At the PBEsol+D3 level, an atomically thin sheet of monoclinic BiSb3Te6 (Cm) (1 layer) shows an ionization potential of 5.05 eV.

According to SCAN, the (001) surface of rock-salt PbSe (Fm-3m) (9.3 Å film) has an ionization potential of 4.63 eV.

At the vdW-DF level, an atomically thin sheet of monoclinic MoSeTe (Cm) (1 layer) (remark: doubtful) shows an ionization potential of 4.76 eV.

At the HSEsol level, the monoclinic ordered GeS0.5Se0.5 (010) surface (Cm) (7.7 Å film) shows an ionization potential of 5.24 eV. Experimentally, GeS0.5Se0.5 (alloy, Pnma) has an ionisation energy of 5.6 eV (XPS).

At the PBEsol level, the (001) surface of MgZnO2 (I41/amd) (8.5 Å film) shows an ionization potential of 4.54 eV.

According to r²SCAN+rVV10, the rhombohedral ordered Mg0.5Zn0.5Se (10-10) surface (R-3m) (4.4 Å film) has an ionization potential of 4.59 eV.

At the PBE level, the monoclinic ordered Li2Ge0.5Si0.5S3 (010) surface (Cm) (5.9 Å film) shows an ionization potential of 5.75 eV.

According to PBEsol, the trigonal ordered In0.5Ga0.5As0.5Sb0.5 (11-20) surface (P3m1) (6.4 Å film) has an ionization potential of 4.93 eV.

At the PBE level, the (010) surface of SiSn (Cm) (8.4 Å film, hydrogen-capped) shows an ionization potential of 4.57 eV.

At the PBEsol+D3(BJ) level, a sheet of BiSbSeTe2 (C2/m) (2 layers) shows an ionization potential of 4.82 eV.

At the HSE06@PBE level, the monoclinic GeSiN2O (001) surface (P2_1) (19.2 Å film) shows an ionization potential of 7.47 eV.

According to PW91, the trigonal GeSi5 (11-20) surface (P3m1) (3.9 Å film, hydrogen-capped) has an ionization potential of 5.15 eV.

At the PBE level, the (100) surface of Sb2BiBrI2 (P21) (8.7 Å film) shows an ionization potential of 5.40 eV.

According to WC, the (10-10) surface of wurtzite InN (P63mc) (12.4 Å film) has an ionization potential of 5.20 eV.

According to PBEsol, As substituting for S in a sheet of GaS (1 in 18) has an ionization potential of 5.90 eV.

At the LDA level, the orthorhombic ZrGeTe4 (110) surface (Cmc2_1) (11.5 Å film) shows an ionization potential of 4.93 eV.

According to PBE, the (0001) surface of alpha-quartz SiO2 (P3221) (11.0 Å film) has an ionization potential of 8.36 eV. Experiment gives SiO2 (amorphous) an ionisation energy of 9.4 eV.

At the RPBE level, the monoclinic scandium aluminate (001) surface (C2/m) (19.2 Å film) shows an ionization potential of 5.79 eV.

At the r²SCAN level, the tetragonal lithium indium oxide (110) surface (I4_1/amd) (6.1 Å film) shows an ionization potential of 5.70 eV.

According to r²SCAN, the rock-salt magnesium sulfide (001) surface (10.4 Å film) has an ionization potential of 5.82 eV.

According to PBE+D3(BJ), the zinc-blende gallium nitride (110) surface (F-43m) (8.0 Å film) has an ionization potential of 5.68 eV. As measured, GaN (P63mc) has an ionisation energy of 7.5 eV (p-type; sum of electron affinity and band gap).

At the r²SCAN+rVV10 level, a neutral Se vacancy in a sheet of WSSe (under -1% of biaxial strain in its plane, 36-atom cell) (remark: doubtful) shows an ionization potential of 5.34 eV.

According to HSE06, the NaCl-type silver chloride (110) surface (21.2 Å film) has an ionization potential of 6.43 eV. When AgCl (Fm-3m) is measured, the ionisation energy is 6 eV (photoemission threshold).

According to HSE06, a sheet of Pt3SSe5 (P31m) (3 layers) (remark: doubtful) has an ionization potential of 5.22 eV.